Experimentally, Bi12SiO20 (I23) has a refractive index of 2.55 (at 650 nm) and an electronic permittivity of 5.7 (long-wavelength limit of the refractive index squared). According to r²SCAN shifted to the HSE06 gap, sillenite-type bismuth silicon oxide has a refractive index at long wavelengths of 2.25, an electronic permittivity of 5.08, a refractive index at 589 nm of 2.34, a Abbe number of 21, an onset of direct absorption at 1 per μm of 4.11 eV and a calculated onset above band gap of 0.19 eV.

At the r²SCAN+U shifted to the HSE06 gap level, UZn2CsCl8 in R-3, rhombohedral shows a refractive index at long wavelengths of 1.74, an electronic permittivity of 3.04, a refractive index at 589 nm of 1.78, a birefringence at long wavelengths of 0.014, a birefringence at 589 nm of 0.017 and a Abbe number of 24.

According to r²SCAN+rVV10 shifted to the HSE06 gap, AgCeKTe3 in P21/m, monoclinic has a refractive index at long wavelengths of 3.02, an electronic permittivity of 9.11, a refractive index at 589 nm of 2.98, a birefringence at long wavelengths of 0.447, a birefringence at 589 nm of 0.398 and an onset of direct absorption at 1 per μm of 0.82 eV.

According to r²SCAN shifted to the HSE06 gap, KSnF3 in P-1 has a refractive index at long wavelengths of 1.66, an electronic permittivity of 2.77, a refractive index at 589 nm of 1.71, a birefringence at long wavelengths of 0.045, a birefringence at 589 nm of 0.059 and a Abbe number of 21.

According to r²SCAN+rVV10 shifted to the HSE06 gap, YPS4 in P21/c has a refractive index at long wavelengths of 2.28, an electronic permittivity of 5.22, a refractive index at 589 nm of 2.38, a birefringence at long wavelengths of 0.132, a birefringence at 589 nm of 0.155 and a Abbe number of 18.

At the r²SCAN+rVV10 shifted to the HSE06 gap level, Cu2SrTe2 in P-3m1, trigonal shows a refractive index at long wavelengths of 2.87, an electronic permittivity of 8.26, a refractive index at 589 nm of 3.28, a birefringence at long wavelengths of 0.007, a birefringence at 589 nm of 0.011 and an onset of direct absorption at 1 per μm of 2.31 eV.

According to r²SCAN+rVV10 shifted to the HSE06 gap, PbAg2Cl4 in C2/m, monoclinic has a refractive index at long wavelengths of 1.99, an electronic permittivity of 3.98, a refractive index at 589 nm of 2.05, a birefringence at long wavelengths of 0.074, a birefringence at 589 nm of 0.083 and a Abbe number of 22.

At the r²SCAN shifted to the HSE06 gap level, Na6OSI2 in Fm-3m, cubic shows a refractive index at long wavelengths of 1.83, an electronic permittivity of 3.34, a refractive index at 589 nm of 1.89, a Abbe number of 18, an onset of direct absorption at 1 per μm of 3.47 eV and a calculated onset above band gap of 0.02 eV.